According to DD-r2SCANH with spin-orbit coupling, TiGe2N4 [P-3m1, #164] has a DD-r2SCANH minimum direct gap minus fundamental gap of 0.88 eV.

At the RPBE level, Rh(111) (T = 160 °C, p = 100 Pa) shows a lowest swap energy with the first subsurface layer of 0.00 eV, an activation energy for O + H of 1.20 eV and an OH + H reaction barrier of 0.82 eV.

At the DFT-PBEsol level, Be3Al2Si6O18 (beryllium aluminum silicate) [P6/mcc, #192] shows a magnetic moment per atom of 0.00 Bohr magnetons per atom.

At the VASP (PBEsol) level, Ru Σ7(21-30) grain boundary with B and Y solutes shows a grain boundary energy of -0.942 J m⁻², a Rice–Wang embrittling potency of 0.839 eV per solute and a grain-boundary expansion eGB of 1.11 Å.

According to DFT-r2SCAN, Sm2YbCF4 [R-3m, #166] has an E_form of -3.16 eV per atom.

According to DFT-r2SCAN, Gd3Sc3OsPd2 intermetallic [P-62m, #189] has a mass per unit volume of 8.17 g cm⁻³, a signed distance to the hull of all other phases (positive above) of 8 meV per atom, an atomisation energy per atom of 5.04 eV per atom and an electronic DOS g(EF) of 0.77 per eV per atom.

At the DFT-PBEsol level, GaInSb2 at −1.5% strain shows an energy of formation from the binary constituents of 15.6 meV per atom.

At the DFT-PBEsol level, beta-Li3N [P63/mmc] shows a volume per atom of 8.4 Å³/atom. As measured, Li3N (P6/mmm) has a volume of 11.36 Å³/atom (diffraction).

At the a fit to the RPA's screening (on r2SCAN's bands) level, SrSbF5 [Pbcm] shows a screening wavenumber of 1.39 Å⁻¹.

According to DFT-PBE, a surface of HO–Si–Si(O)–CN dimers at a strain of +1% has a strain and steric energy penalty of 1.09 eV per dimer and an ionisation potential of 6.54 eV.

At the HSE06+D3 level, B3 aluminum phosphide shows a computed E_gap of 2.22 eV. In experiments on it, the band gap is 2.5 eV (sphalerite, 298 K).

At the HSE06 with charge correction, with the valence edge from PBE+U shifted to HSE06 level, Li–O in 10 nm of Ga18In18N36 shows a trap energy measured from the top of the valence band of 0.7149 eV.

According to HSE (25% exact exchange, 33% in cubic BN), BP, doped with 10^17.3 cm⁻³ Be, grown at 850 °C with anion share 0.6 has an acceptor ionisation energy of 0.0820 eV.

At the DFT-r2SCAN level, IrGa intermetallic [P213, #198] shows a mass per unit volume of 15.15 g cm⁻³, a signed distance to the hull of all other phases (positive above) of 20 meV per atom, an atomisation energy per atom of 5.40 eV per atom and an electronic DOS g(EF) of 0.32 per eV per atom.

At the DFT code (PBE) level, the Σ3(111) grain boundary in tantalum with segregated copper shows a solute segregation energy ΔE_seg of -1.63 eV per solute, a Rice–Wang embrittling potency of -0.150 eV per solute, a segregation energy of the least strongly bound solute atom of -1.63 eV and a grain-boundary expansion eGB of 0.495 Å.

According to r2SCAN+rVV10, a (110)-oriented surface of SrWS4 (strontium tungsten sulfide) [I-42m, #121] has an ionization energy (IE) calculated with a semilocal XC functional of 5.95 eV and a χ (semilocal DFT) of 4.93 eV.